Calculated properties

1. Ba4Zr2TiNbO12 (space group I4/mmm): SevenNet-0 (machine-learned potential) volume 14.6 Å³/atom
2. Cs2PdPt2S4 (space group C2/m): optB88-vdW volume 27.0 Å³/atom
3. Ge3CSi16 (space group P1): SevenNet-l3i5 (machine-learned potential) volume 19.8 Å³/atom
4. Ni2CuSn (space group Ama2): SevenNet-0 (machine-learned potential) volume 13.3 Å³/atom [observed: Ni2CuSn (Fm-3m): volume 13.05 Å³/atom (diffraction)]
5. Fe (space group Fm-3m): PET-OMat-S (machine-learned potential) volume 10.3 Å³/atom [observed: Fe (Im-3m): volume 11.70 Å³/atom (8 K, diffraction)]
6. MgZnSe2 (space group P63mc): PET-MAD-S 1.6 (machine-learned potential) volume 24.5 Å³/atom
7. K4Na4Si3GeAs8 (space group C2): PET-OMAD-S (machine-learned potential) volume 27.0 Å³/atom
8. B1 CdSe: PET-OMat-S (machine-learned potential) volume 23.7 Å³/atom [observed: CdSe (P63mc): volume 28.05 Å³/atom (diffraction)]
9. TaP (space group P-6m2): MACE-MPA-0 (machine-learned potential) volume 15.4 Å³/atom
10. VMoN2 (space group P63/mmc): LDA volume 9.0 Å³/atom
11. TiVS2 (space group Pmc21): PBEsol volume 13.8 Å³/atom
12. Hf2TiMoC4 (space group C2/m): PET-OMat-S (machine-learned potential) volume 11.3 Å³/atom